DFT results

PBE gives a neutral S-on-Se antisite in Cd2SSe (P4/mmm) (32-atom cell, from the pure elements) (remark: doubtful: it includes the strain energy of another functional's geometry) a defect formation energy of -0.3 eV.
In the lab, SrSb2O6 (P-31m) shows a = 5.272, c = 5.366 Å. PBE predicts that PbSb2O6-type strontium metaantimonate has a cell length a of 5.367 Å, a c lattice constant of 5.457 Å, a calculated density of 5.211 g/cm^3, a mean nearest-neighbour (NN) spacing of 2.089 Å and a minimum distance between any two atoms of 2.028 Å.